Simulation summary

| Compound | Method | Unscreened plasma energy of free electrons [eV] | Least unscreened plasma energy over polarisations [eV] | Lowest plasmon [eV] | Sunlight absorbed by an opaque piece [%] | Daylight through a 10 nm film [%] | Width of hyperbolic range [eV] | measured |
|---|---|---|---|---|---|---|---|---|
| hexagonal dipalladium silicide | r2SCAN | 4.51 | 4.22 | 16.40 | 46 | 21 | 0.00 | plasma energy = 2.8 eV (Drude fit to optical constants) |